Calculated properties

Sc$_{2}$Ti$_{5}$Ge$_{2}$N$_{10}$ (space group P-3m1, no. 164), pH: 7; a Pourbaix diagram (r2SCAN+rVV10, with tabulated energies of ions and oxides); Gibbs free energy relative to the stable Pourbaix phases at 1.23 V and pH 7: 3.14 eV atom⁻¹; atomic fraction lost to dissolution or gas evolution at pH 7 and 1.23 V (excluding O and H): 63 %; Pilling–Bedworth ratio for the O-containing solids formed at pH 7 and 1.23 V: 1.2